Simulation summary

r2SCAN run on ordered Ge0.25Si0.75 (No. 59), under biaxial strain of +3% in the (001) plane finished: lattice parameter a = 4.000 angstrom, length of lattice vector b = 8.004 angstrom, c-axis length = 5.364 angstrom, mass density = 3.034 g cm⁻³, average nearest-neighbour interatomic distance = 2.391 angstrom, shortest bond length from Ge to its first coordination sphere = 2.425 angstrom
r2SCAN run on rock-salt TiN (Fm-3m) finished: lattice parameter a = 4.232 angstrom, mass density = 5.420 g cm⁻³, average nearest-neighbour interatomic distance = 2.116 angstrom, shortest bond length from N to its first coordination sphere = 2.116 angstrom, longest center-to-vertex distance in the N coordination polyhedron = 2.116 angstrom; vs measured: a = 4.24 Å (cubic, 298 K), density 5.43 g/cm³ (theoretical (fully dense) value)
r2SCAN run on As1 Ba1 Sb1 (No. 38), P = 4.5 GPa finished: lattice parameter a = 4.375 angstrom, length of lattice vector b = 19.07 angstrom, c-axis length = 4.260 angstrom, mass density = 6.242 g cm⁻³, average nearest-neighbour interatomic distance = 2.952 angstrom, shortest bond length from Sb to its first coordination sphere = 3.053 angstrom
r2SCAN run on Al3 Ga2 O8 (No. 12) finished: lattice parameter a = 9.728 angstrom, length of lattice vector b = 5.710 angstrom, c-axis length = 4.896 angstrom, mass density = 4.580 g cm⁻³, average nearest-neighbour interatomic distance = 1.855 angstrom, lattice angle β of the conventional cell = 111.8 degrees
r2SCAN run on cubic zinc(II) selenide finished: lattice parameter a = 5.665 angstrom, mass density = 5.273 g cm⁻³, average nearest-neighbour interatomic distance = 2.453 angstrom, mean nearest-neighbour (NN) distance of zinc for a coordination number of 4 = 2.453 angstrom; vs measured: a = 5.67 Å (cubic), density 5.27 g/cm³ (zincblende)
r2SCAN run on La3GaO (P4/mmm) finished: lattice parameter a = 3.803 angstrom, c-axis length = 8.455 angstrom, mass density = 6.822 g cm⁻³, average nearest-neighbour interatomic distance = 2.642 angstrom
r2SCAN run on Ga2 La1 Ni4 Zr1 (No. 187) finished: lattice parameter a = 4.123 angstrom, c-axis length = 8.777 angstrom, mass density = 7.766 g cm⁻³, average nearest-neighbour interatomic distance = 2.534 angstrom
HSE06 run on Al4GeHfO10 (Amm2), at 5 GPa finished: lattice parameter a = 9.767 angstrom, length of lattice vector b = 3.567 angstrom, c-axis length = 9.349 angstrom, mass density = 5.293 g cm⁻³, average nearest-neighbour interatomic distance = 1.836 angstrom, shortest bond length from Al to its first coordination sphere = 1.781 angstrom
r2SCAN+D3(BJ) run on HfTiSe4 (P2/m) finished: lattice parameter a = 6.114 angstrom, length of lattice vector b = 3.653 angstrom, c-axis length = 6.327 angstrom, mass density = 6.372 g cm⁻³, average nearest-neighbour interatomic distance = 2.585 angstrom, lattice angle β of the conventional cell = 90.04 degrees
r2SCAN run on ordered In0.8Ga0.2As0.4Sb0.6 (No. 160) finished: lattice parameter a = 4.453 angstrom, c-axis length = 54.57 angstrom, mass density = 5.550 g cm⁻³, average nearest-neighbour interatomic distance = 2.686 angstrom
PBEsol run on Cu2 Ga1 Mg1 (No. 12) finished: lattice parameter a = 5.718 angstrom, length of lattice vector b = 5.747 angstrom, c-axis length = 3.363 angstrom, mass density = 6.647 g cm⁻³, average nearest-neighbour interatomic distance = 2.628 angstrom, mean nearest-neighbour (NN) distance of gallium for a coordination number of 12 = 2.711 angstrom
r2SCAN run on Sc2Co3Ga (R-3m) finished: lattice parameter a = 5.005 angstrom, c-axis length = 11.50 angstrom, mass density = 6.720 g cm⁻³, average nearest-neighbour interatomic distance = 2.532 angstrom, shortest bond length from Ga to its first coordination sphere = 2.400 angstrom, longest center-to-vertex distance in the Ga coordination polyhedron = 2.400 angstrom
r2SCAN run on titanium(II) sulfide (No. 187) finished: lattice parameter a = 3.266 angstrom, c-axis length = 3.211 angstrom, mass density = 4.474 g cm⁻³, average nearest-neighbour interatomic distance = 2.477 angstrom; vs measured: a = 3.287, c = 3.21 Å (powder); TiS (rhombohedral, high temperature form): density 4.5 g/cm³
r2SCAN run on SrPtPb3 (I4mm), at 5 GPa finished: lattice parameter a = 4.845 angstrom, c-axis length = 11.59 angstrom, mass density = 11.04 g cm⁻³, average nearest-neighbour interatomic distance = 2.847 angstrom, Pb-site bond distance averaged over the first neighbor shell = 2.949 angstrom
r2SCAN run on C3 Ta2 V1 (No. 164) finished: lattice parameter a = 3.104 angstrom, c-axis length = 7.503 angstrom, mass density = 11.91 g cm⁻³, average nearest-neighbour interatomic distance = 2.171 angstrom
r2SCAN run on ordered Sn0.25Si0.25Ge0.5 (No. 160), P = 2 GPa finished: lattice parameter a = 4.082 angstrom, c-axis length = 20.11 angstrom, mass density = 5.013 g cm⁻³, average nearest-neighbour interatomic distance = 2.439 angstrom, shortest bond length from Sn to its first coordination sphere = 2.555 angstrom, longest center-to-vertex distance in the Sn coordination polyhedron = 2.626 angstrom
r2SCAN run on Pb4SnSe2Te3 (R3m), -1.5% biaxial strain in the (0001) plane finished: lattice parameter a = 4.427 angstrom, c-axis length = 55.89 angstrom, mass density = 7.815 g cm⁻³, average nearest-neighbour interatomic distance = 3.134 angstrom, shortest bond length from Sn to its first coordination sphere = 3.146 angstrom, longest center-to-vertex distance in the Sn coordination polyhedron = 3.172 angstrom
PBEsol run on AlSb (P63/mmc) finished: lattice parameter a = 4.070 angstrom, c-axis length = 6.421 angstrom, mass density = 5.363 g cm⁻³, average nearest-neighbour interatomic distance = 2.846 angstrom, shortest bond length from Sb to its first coordination sphere = 2.846 angstrom, longest center-to-vertex distance in the Sb coordination polyhedron = 2.846 angstrom; vs measured: AlSb (F-43m): density 4.26 g/cm³ (300 K)
r2SCAN run on antiperovskite Cr3PtN finished: lattice parameter a = 3.807 angstrom, mass density = 10.98 g cm⁻³, average nearest-neighbour interatomic distance = 2.061 angstrom, mean nearest-neighbour (NN) distance of chromium for a coordination number of 2 = 1.904 angstrom; vs measured: a = 3.879 Å (experimental column of Table 9.1)
r2SCAN run on La2 O4 Se1 Te1 Y2 (No. 38) finished: lattice parameter a = 5.622 angstrom, length of lattice vector b = 5.622 angstrom, c-axis length = 12.68 angstrom, mass density = 6.018 g cm⁻³, average nearest-neighbour interatomic distance = 2.505 angstrom, shortest bond length from Y to its first coordination sphere = 2.244 angstrom
r2SCAN run on zinc-blende GaSb (F-43m) finished: lattice parameter a = 6.132 angstrom, mass density = 5.515 g cm⁻³, average nearest-neighbour interatomic distance = 2.655 angstrom, mean nearest-neighbour (NN) distance of antimony for a coordination number of 4 = 2.655 angstrom; vs measured: a = 6.094 Å (cubic, 298 K), density 5.614 g/cm³ (zincblende)
r2SCAN run on Al1 Bi1 Te3 (No. 11) finished: lattice parameter a = 8.343 angstrom, length of lattice vector b = 4.183 angstrom, c-axis length = 10.94 angstrom, mass density = 5.387 g cm⁻³, average nearest-neighbour interatomic distance = 2.768 angstrom, lattice angle β of the conventional cell = 91.75 degrees
r2SCAN run on BaMg2P2 (I4/mmm) finished: lattice parameter a = 4.232 angstrom, c-axis length = 13.42 angstrom, mass density = 3.425 g cm⁻³, average nearest-neighbour interatomic distance = 2.768 angstrom, minimum Mg–neighbor distance d_min = 2.576 angstrom
r2SCAN run on Al1 As2 B4 Sb3 (No. 44) finished: lattice parameter a = 3.661 angstrom, length of lattice vector b = 19.00 angstrom, c-axis length = 5.200 angstrom, mass density = 5.374 g cm⁻³, average nearest-neighbour interatomic distance = 2.203 angstrom, shortest bond length from As to its first coordination sphere = 2.094 angstrom